| formula | space group | case | functional | remark | result | experiment |
|---|---|---|---|---|---|---|
| rock-salt GeC | Fm-3m | - | optB86b-vdW | - | density of states within about 0.4 eV of the Fermi level 0.353 states/eV per atom | - |
| KNO3 phase IV | Pnma | (010) surface, 7.9 Å film | HSE | - | computed smallest direct gap 4.481 eV | - |
| NaLiCO3 | C2/m | - | GGA-PBE | doubtful: it includes the strain energy of another functional's geometry | energy of mixing from Na2CO3 and Li2CO3 in the C2/m structure 52.08 meV/atom | - |
| distrontium germanide (Sr2Ge) | Pnma, #62 | - | CHGNet 0.3.0 (machine-learned potential) | doubtful: it relaxed to a cell whose proportions differ from the given one's by over 8% | volume 35 Å³/atom | volume 33.67 Å³/atom (diffraction) |